According to HISS, Mo3Nb2Hf (P4/mmm) has a theoretical energy gap of 0.0 eV.
According to PBEsol, Ca2AsH (P-3m1) (remark: doubtful) has a mean electronic dielectric constant ε_∞ of 7.139 and a zero-frequency electronic refractive index (directional average) of 2.672.
According to r²SCAN, HgAg2SiSe3Te (Cm) has an a-axis lattice constant of 8.533 Å, a b-axis length of 8.376 Å, a lattice constant c of 7.359 Å, a density of 6.187 g/cm³, a mean nearest-neighbour distance of 2.462 Å and a conventional unit cell angle β of 124.4 deg.
According to HSE06, ordered In0.5Al0.5P0.25Sb0.75 (R3m) ((0001)-plane biaxial strain: -2%) has a DOS within ~0.2 eV of E_F of 0.025 states/eV per atom, an energy relative to the unstrained structure of 8.531 meV atom⁻¹ and a direction-averaged in-plane stress σ_ip (positive for tension) of -2.361 GPa.
At the PBEsol level, Ga2AuAgBa (Imm2) (remark: without LO-TO splitting) shows a maximum zone-center phonon frequency (no LO-TO splitting) of 185 cm⁻¹.
According to optB88-vdW, Pt6HfSi4 (P-6m2) has an average volume per atom of 16 Å3/atom.
At the PBEsol level, AuCaSi2 (P63/mmc) shows a DOS within ~0.2 eV of E_F of 0.315 states/eV per atom.
At the PET-OMAD-S (machine-learned potential) level, Mo2LaSi2C (P4/mmm) shows a lowest q = 0 optical phonon frequency ν_opt (minus sign if imaginary) of 112.4 cm⁻¹.
At the r²SCAN level, ZnAgAsO4 (I-4) ((001)-plane biaxial strain: +0.75%) shows a static ε_r of 8.
At the HSE06 level, Li2KAs (Pmmn) shows an E_form of -0.7 eV per atom.
At the optB88-vdW level, TlCs4ICl4 (I4/m) (remark: doubtful: it includes the strain energy of another functional's geometry) shows an E_form of -1.9 eV per atom.
According to PBEsol, Hf4GaSi (I422) has a DOS within ~0.2 eV of E_F of 0.656 states/eV per atom, a Hill-averaged shear modulus G_H of 83.58 GPa, a Hill Young's modulus E_H of 208.3 GPa, a single-crystal elastic constant C11 of 220.1 GPa, a single-crystal elastic constant C12 of 87.40 GPa and a single-crystal elastic constant C13 of 92.90 GPa.
At the r²SCAN level, Al2SrSi2O8 (P-3) (at the lattice parameters of BaAl2Si2O8) shows a mean nearest-neighbour distance of 1.727 Å and an average nearest-neighbor distance at the 6-coordinate Sr site of 2.730 Å.
According to PBEsol, LuNbS4 (C2/c) has a Hill-averaged shear modulus G_H of 36.27 GPa, a Hill Young's modulus E_H of 95.09 GPa, an isotropic Poisson ratio (VRH) of 0.311, an isotropic aggregate V_P of 4.930 km s⁻¹, a polycrystalline shear wave velocity of 2.583 km s⁻¹ and a Θ_D (elastic) of 316.0 K.
According to PET-OMat-S (machine-learned potential), ordered AlAs0.5Sb0.5 (C222) has a compression modulus of 57 GPa.
According to r²SCAN, ordered Ca2Al0.5Ga1.5O5 (Fmm2) has an average volume per atom of 12 Å3/atom.
According to r²SCAN, Fe2AlSi (P4/mmm) (-1.2% biaxial strain in the (100) plane) has a DOS within ~0.2 eV of E_F of 0.812 states/eV per atom, an average band velocity magnitude at E_F of 2.888 10⁵ m/s, an energy relative to the unstrained structure of 4.121 meV atom⁻¹ and a direction-averaged in-plane stress σ_ip (positive for tension) of -5.247 GPa.
At the r²SCAN+rVV10 level, ordered HfS1.25Te0.75 (P3m1) (at the lattice parameters of Ti4S5Te3) shows a mean nearest-neighbour distance of 2.611 Å and an average distance from the Hf site to its first coordination shell of 2.595 Å.
At the PET-OMat-S (machine-learned potential) level, strontiofluorite (SrF2) (initial structure: fluorite) shows a directionally averaged lattice thermal conductivity κ_L at 300 K of 6.208 W/m·K and an isotopically pure lattice thermal conductivity κ_pure at 300 K, averaged over x, y and z of 6.215 W/m·K. As measured, it has a thermal conductivity of 0.1 W/(cm K).
At the RS-DDH level, BiCaAsO6 (P312) (biaxially strained by +1% in the (11-20) plane, cell otherwise fixed) shows a theoretical energy gap of 3.9 eV.
According to HSE06, NbWC2 (Amm2) has a DOS within ~0.2 eV of E_F of 0.508 states/eV per atom.
According to SCAN, Hf3Si5C8 (P3m1) (at the lattice parameters of Ti3Si5C8) has a theoretical smallest valence-to-conduction band gap at the same k-point of 0.876 eV.
According to r²SCAN, AlZnPdTi (F-43m) has an a-axis lattice constant of 6.192 Å, a density of 6.902 g/cm³ and a mean nearest-neighbour distance of 2.681 Å.
According to vdW-DF3-opt1, Hf2Pt2Se7Te (P3m1) (at 8 GPa) has a lowest q = 0 optical phonon frequency ν_opt (minus sign if imaginary) of 34.46 cm⁻¹.
According to rVV10, As2Se3 (C2/m) has an average volume per atom of 25 Å3/atom. In experiments on As2Se3 (C2/m), the volume is 23.13 Å³/atom (diffraction).
According to HSE06, Sr2MnO4 (I4/mmm) (+2.4% biaxial strain in the (100) plane, other dimensions held) (remark: not the ground state) has a theoretical energy gap of 1.0 eV.
According to r²SCAN, WC2 (R-3m) has a density of 12.57 g/cm³, a mean nearest-neighbour distance of 1.851 Å, an a-axis lattice constant of 2.755 Å, a lattice constant c of 25.06 Å and an average nearest-neighbor distance at the 3-coordinate C site of 1.725 Å.
At the r²SCAN+SOC level, AgCa2Sr (P4mm) shows an average volume per atom of 36 Å3/atom.
At the PBEsol+DMFT level, AlCdMnAgO4 (I-4) shows a largest paramagnetic-state d-shell local moment at long times of 4.811 μB and a maximum instantaneous local moment of a d shell of 4.830 μB.
At the HISS level, Cd3HgZn2Te6 (Cm) shows a theoretical smallest valence-to-conduction band gap at the same k-point of 1.668 eV and a hole eff. mass (directional harmonic avg.) of 0.248 m_0.
At the AM05 level, Cd3Nb (Pm-3m) shows an average volume per atom of 19 Å3/atom. When Cd3Nb (Pm-3m) is measured, the volume is 18.72 Å³/atom (diffraction).
At the LDA level, Co2LaB2 (I4/mmm) ((001)-plane biaxial strain: -3%) shows a DOS within ~0.2 eV of E_F of 0.463 states/eV per atom, an energy relative to the unstrained structure of 24.43 meV atom⁻¹ and a direction-averaged in-plane stress σ_ip (positive for tension) of -9.992 GPa.